Au5Sn [R32]
functional: r2SCAN
density of states within about 0.4 eV of the Fermi level: 0.274 states/eV per atom

Zn6Pt3Sr2, (10-10)-oriented slab, around 13 Å in thickness, indices relative to the ordered structure's axes, outermost Pt exchanged for Au
functional: r2SCAN
density of states within about 0.2 eV of the Fermi level: 0.398 states/eV per atom

ZrSc4N4 [I4/m], point defect In_Sc, on 1 of 16 sublattice sites
functional: HSE06
density of states within about 0.4 eV of the Fermi level: 0.283 states/eV per atom

(100)-oriented Cd5SSe4 surface [I-4], slab thickness = 9.5 Å
functional: vdW-DF2
computed smallest direct gap: 0.704 eV

BaGa3, (10-11) film, about 7 Å thick, with Sn for the outermost Ga
functional: SOGGA
computed band gap: 0.00 eV

plumboselite (Pb3SeO5)
functional: r2SCAN+rVV10
lattice constant a: 10.53 Å
lattice constant b: 10.63 Å
lattice constant c: 5.730 Å
density: 8.085 g/cm³
mean distance to the nearest neighbour: 1.989 Å
mean spacing of the layers: 5.316 Å
experiment: a = 10.538, b = 10.745, c = 5.758 Å (diffraction, on the paper's own axes), density = 8.007 g/cm³ (orthorhombic, X-ray density)

Al2Ga5Sb7 [I-4m2], point defect Te_Sb (site 4 of 4), on 1 of 14 sublattice sites
functional: HSE06
remark: doubtful: it includes the strain energy of another functional's geometry
substitution energy: 0.65 eV

SrNi2Mg3 [P6/mmm]
functional: r2SCAN
density of states within about 0.4 eV of the Fermi level: 0.528 states/eV per atom
shear modulus (Hill average): 29.92 GPa
Young's modulus (Hill average): 75.45 GPa
elastic constant C11: 82.34 GPa
elastic constant C12: 27.07 GPa
elastic constant C13: 41.20 GPa